Compound & Space group & Case & Functional & Remark & Result & expt. \\
\hline
KGaSiSeS3 & P1 & - & HSE06 hybrid DFT & without LO-TO splitting & top zone-centre optical mode 524 cm⁻¹ & - \\
BaSrW$_2$O$_8$ & I-4 & - & DD-r2SCANH & - & theoretical energy gap 7.80 eV & - \\
Cs$_2$RbKH$_4$ & P4/mmm & - & DFT-LDA & - & formation enthalpy -0.27 eV per atom & - \\
Na$_2$PdO$_3$ & C2/m & - & SevenNet-0 (machine-learned potential) & - & B$_0$ 87 GPa & - \\
Ta$_5$Ge & Cmmm & - & r2SCAN meta-GGA & - & density 15.48 g/cm3; mean nearest-neighbour distance 2.800 Å; unit-cell edge length a 4.492 Å; unit-cell parameter b 13.46 Å; c 3.467 Å; mean Ge-site bond distance (CN = 14) 3.005 Å & - \\
BAl$_3$Sb$_4$ & R3m & under an applied pressure of 0.5 GPa & DFT-LDA & - & cell volume per atom 25.8 Å^3/atom & - \\
Sn$_3$PbSe$_2$Te$_2$ & Fmm2 & - & r2SCAN meta-GGA & - & average distance d$_{avg}$ from Sn to the 6 nearest atoms 3.163 Å & - \\
MoGe & P2$_1$3 & - & DFT (PBEsol) & - & lowest zone-center optical phonon frequency (negative if imaginary) 105.9 cm⁻¹ & - \\
In$_2$Ga$_3$P$_3$As$_2$ & R3m & ε$_{biax}$ = +1.5% in the (11-20) plane & HSE06 hybrid DFT & - & theoretical minimum direct energy gap 0.688 eV; elastic strain energy 5.066 meV/atom; mean in-plane stress (negative in compression) 2.262 GPa & - \\
InSnAs & F-43m & - & PBEsol+D3(BJ) & doubtful: the cell is unstable against strain in DFT & single-crystal elastic constant C11 46.97 GPa; single-crystal elastic constant C12 54.86 GPa; single-crystal elastic constant C44 -24.00 GPa & - \\
TaVCSe$_2$ & P3m1 & - & r2SCAN+D3(BJ) & - & lowest zone-center optical phonon frequency (negative if imaginary) 107.7 cm⁻¹ & - \\
ScMnAu$_4$ & P4/mmm & - & HSEsol & - & magnetic moment 0.68 μ_B/atom & - \\
Cr & Im-3m & - & PET-OMAD-S (machine-learned potential) & - & Poisson's ratio (Voigt–Reuss–Hill average) 0.333; polycrystalline longitudinal sound velocity 6.903 km s⁻¹; S-wave velocity of the polycrystalline material 3.456 km s⁻¹; Debye temperature Θ$_D$ from the average sound velocity 517.4 K & Poisson's ratio 0.21 (isotropic), longitudinal speed of sound 6.608 km/s (polycrystal, 293 K), transverse speed of sound 4.01 km/s, Debye temperature 630 K (bcc) \\
RuPSe & P2$_1$/c & under an applied pressure of 6 GPa & BLYP & - & theoretical minimum direct energy gap 0.890 eV & - \\
MgHfCuZn & F-43m & - & N12-SX & - & average DOS within approximately ±0.2 eV of the Fermi level 0.303 states/eV per atom; average band velocity magnitude at E$_F$ 8.410 10⁵ m/s & - \\
CaMgZn$_2$Al & I-4m2 & ε$_{biax}$ = +0.75% in the (001) plane & r2SCAN meta-GGA & - & cell volume per atom 20.7 Å^3/atom & - \\